Computed values

Measurements on FeB (Pnma) find an ordered moment of 1.1 μB (for Fe, 4 K, magnetisation). We ran LDA (VWN) on FeB (Pnma) and found that its density of states within about 0.2 eV of the Fermi level is 0.816 states/eV per atom, its spin polarisation near the Fermi level is -77.47 % and its largest spin moment on one atom is 1.132 μB.
We ran DFT-PBE on WMo3 (Cmmm) (-3% strain applied along the [010] axis) and found that its density of states within about 0.2 eV of the Fermi level is 0.609 states/eV per atom.
When Ir2Pd (I4/mmm) (under biaxial strain of -0.8% in the (001) plane) is calculated with PBE+SOC, the density of states within about 0.2 eV of the Fermi level is 1.216 states/eV per atom and the mean Fermi velocity is 3.814 10⁵ m/s.
When BaSn (Cmcm) is calculated with DFT-PBE, the density of states within about 0.2 eV of the Fermi level is 0.390 states/eV per atom.